Calculated properties

MACE-MPA-0 (machine-learned potential) run on cubic Bi3AlO in #221 (remark: without LO-TO splitting) finished: highest optical phonon frequency at Γ = 147 1/cm
r2SCAN meta-GGA run on cubic antiperovskite Ca3GeO in Pm-3m (remark: without LO-TO splitting) finished: highest optical phonon frequency at Γ = 347 1/cm
HSE06+D3 run on orthorhombic CSe in #62, at a pressure of 0.5 GPa (remark: without LO-TO splitting) finished: highest optical phonon frequency at Γ = 1103 1/cm
EAM (force field) run on NiAu in P4/nmm, at 4 GPa (remark: without LO-TO splitting) finished: highest optical phonon frequency at Γ = 233 1/cm
GGA-PBEsol run on MgCdZn4Se2Te4 in C222, +2.4% shear strain between [100] and [010] (remark: without LO-TO splitting) finished: highest optical phonon frequency at Γ = 287 1/cm
GGA-PBEsol run on monoclinic Sn3SSe2 in #15, in the unit cell of Pb3SSe2 (remark: without LO-TO splitting) finished: highest optical phonon frequency at Γ = 156 1/cm
HSE06 hybrid DFT run on NbPd in Pmma (remark: without LO-TO splitting) finished: highest optical phonon frequency at Γ = 219 1/cm
GGA-PBEsol run on rhombohedral YIrH6 in #166 (remark: without LO-TO splitting) finished: highest optical phonon frequency at Γ = 2137 1/cm
DFT-LDA run on 2H-molybdenum(IV) telluride in #194 (remark: without LO-TO splitting) finished: highest optical phonon frequency at Γ = 289 1/cm; vs observed: highest zone-centre phonon 290 cm⁻¹ (micro-Raman)
GGA-PBEsol run on Hf5S in C2/m (remark: without LO-TO splitting) finished: highest optical phonon frequency at Γ = 355 1/cm
r2SCAN meta-GGA run on rhombohedral Ni3AgAu2In6 in #148, +4.5% biaxial strain parallel to (0001), zero out-of-plane strain (remark: without LO-TO splitting) finished: highest optical phonon frequency at Γ = 203 1/cm
r2SCAN meta-GGA run on A15 V3Au in Pm-3n, +1.6% biaxial strain in the (110) plane, other dimensions held (remark: without LO-TO splitting) finished: highest optical phonon frequency at Γ = 231 1/cm
GGA-PBEsol run on tetragonal Ba2MoO4 in #139 (remark: without LO-TO splitting) finished: highest optical phonon frequency at Γ = 589 1/cm
HSE06 hybrid DFT run on tetragonal HfCoGe2 in #129, biaxially strained by +4.5% in the (110) plane (remark: without LO-TO splitting) finished: highest optical phonon frequency at Γ = 319 1/cm
r2SCAN meta-GGA run on NaAg4Br5 in I4/mmm, +1.6% biaxial strain in the (001) plane, other dimensions held (remark: without LO-TO splitting) finished: highest optical phonon frequency at Γ = 156 1/cm
GGA-PBEsol run on tetragonal Ti4Al3 in #139 (remark: without LO-TO splitting) finished: highest optical phonon frequency at Γ = 289 1/cm
r2SCAN meta-GGA run on monoclinic Ta2NbRu6Pt3 in #12, at a pressure of 6 GPa (remark: without LO-TO splitting) finished: highest optical phonon frequency at Γ = 247 1/cm
r2SCAN meta-GGA run on rhombohedral In6WO12 in #148, uniaxial strain ∥ [0001]: -3.6%, transverse dimensions constant (remark: without LO-TO splitting) finished: highest optical phonon frequency at Γ = 862 1/cm
r2SCAN meta-GGA run on monoclinic Al2Ge2O7 in #12 (remark: without LO-TO splitting) finished: highest optical phonon frequency at Γ = 1139 1/cm
r2SCAN meta-GGA run on monoclinic Mg2AgZn2Hg in #12, biaxially strained by +1.5% in the (001) plane (remark: without LO-TO splitting) finished: highest optical phonon frequency at Γ = 240 1/cm
PET-OMAD-S (machine-learned potential) run on PbSe2 in I4/mcm (remark: without LO-TO splitting) finished: highest optical phonon frequency at Γ = 251 1/cm
PET-MAD-S 1.6 (machine-learned potential) run on monoclinic PbGeSTe in #8 (remark: without LO-TO splitting) finished: highest optical phonon frequency at Γ = 265 1/cm
GGA-PBEsol run on cubic MgS2 in #205, biaxially strained by -2% in the (001) plane (remark: without LO-TO splitting) finished: highest optical phonon frequency at Γ = 497 1/cm
r2SCAN meta-GGA run on monoclinic PbSi2 in #10 (remark: without LO-TO splitting) finished: highest optical phonon frequency at Γ = 446 1/cm